When Cu2YGaS4 (I-4) is calculated with WC, the energy of formation is -0.93 eV per atom.

We ran rev-vdW-DF2 on Ra2SrHf2O7 (I4/mmm) and found that its calculated smallest direct gap is 3.840 eV.

When Ga2SiTe (I-42d) (+2% [001] uniaxial strain, lateral dimensions fixed) is calculated with r²SCAN (remark: without LO-TO splitting), the top optical phonon is 400 cm⁻¹.

When ordered Mg0.5Zn0.5O (Cmmm) (biaxially strained by -1.5% in the (001) plane) is calculated with r²SCAN, the mean lattice thermal conductivity at 300 K is 26.14 W/(m K) and the mean lattice thermal conductivity at 300 K with a single isotope of each element is 27.73 W/(m K).

When GaIn3As4 (P2/m) (at 6 GPa) is calculated with LDA (VWN), the density of states within about 0.2 eV of the Fermi level is 0.371 states/eV per atom.

When Rb2Li2ThO4 (C2/m) (biaxially strained by +1.5% in the (010) plane) is calculated with HSE, the calculated smallest direct gap is 4.991 eV.

In the lab, BaSe3 (P-421m) shows a volume of 28.15 Å³/atom (diffraction). We ran r2SCAN+rVV10 on BaSe3 (Cmcm) and found that its volume is 33.2 Å³ per atom.

When chalcopyrite CuAlSe2 is calculated with GGA-PBEsol, the elastic constant C44 is 40.45 GPa, the highest zone-centre vibration of the computed cell is 359.8 cm⁻¹, the Poisson's ratio (Hill average) is 0.323, the longitudinal speed of sound in a polycrystal is 4.827 km/s, the transverse speed of sound in a polycrystal is 2.469 km/s and the elastic Debye temperature is 296.9 K.